DFT results

Compound & Space group & System & Functional & Remark & Result & experiment \\
\hline
YHf2N3 & P-3m1 & - & r²SCAN & - & magnetization M 0.00 μB per atom & - \\
Fe5Al6 & I4/mmm & - & BEEF-vdW & - & volume per atom 12.3 Å³/atom & - \\
BaNiO2 & Cmcm & interstitial aluminum (Al_i) & r2SCAN+U & - & change in total magnetic moment of the cell on adding one Al atom 5 Bohr magnetons & - \\
Zn4V2O9 & P21 & neutral V vacancy, V-rich & r2SCAN+U & - & formation energy E_f 10.78 eV & - \\
Ca2BiO2(AsO4) & Cmc21 & (221) surface & r²SCAN & - & surface energy γ 0.76 J m⁻² & - \\
OsPdSb6 & C2/m & - & r²SCAN & - & bulk modulus 95 GPa & - \\
CaHgPb & P63/mmc & - & PBEsol & - & magnetization M 0.00 μB per atom & - \\
Bi2InO4F & P2/m & - & HSE06 & - & calculated band gap Eg 2.50 eV & - \\
monoclinic GaAlO3 & C2/m & - & HSE06 & - & calculated band gap Eg 5.20 eV & GaAlO3 (alloy, R-3c): band gap 6.45 eV (film, XPS energy-loss onset) \\
LiNb18Ga11 & C2 & - & r²SCAN & - & volume per atom 16.7 Å³/atom & - \\
(100) Li2BaSnTe4 surface & I-42m & - & the study of adsorption in HSE06 (starting from r2SCAN+rVV10's structures) & at this coverage & HSE06 adsorption energy of H 1.08 eV & - \\
TaWRe2 & Fm-3m & - & r²SCAN & - & density 19.45 g/cm³; formation energy with respect to competing phases 46 meV/atom; crystal binding energy relative to isolated atoms 7.97 eV/atom; DOS at the Fermi level 0.52 per eV per atom & - \\
BaAu2 & P6/mmm & - & r2SCAN+rVV10 & - & volume per atom 27.6 Å³/atom & volume 27.44 Å³/atom (diffraction) \\
(210) B1 lead telluride surface & - & - & r²SCAN & - & surface energy γ 0.26 J m⁻² & - \\
(-111) Sn8Ge15ReO48 surface & P1 & - & r²SCAN & - & surface energy γ 0.83 J m⁻² & - \\
Ga4SnSb2Te & P-42m & - & HSE06+D3 & - & calculated Eg^dir 0.69 eV; calculated SOC-corrected band gap 0.22 eV; density 5.66 g/cm³; formation energy with respect to competing phases 36 meV/atom & - \\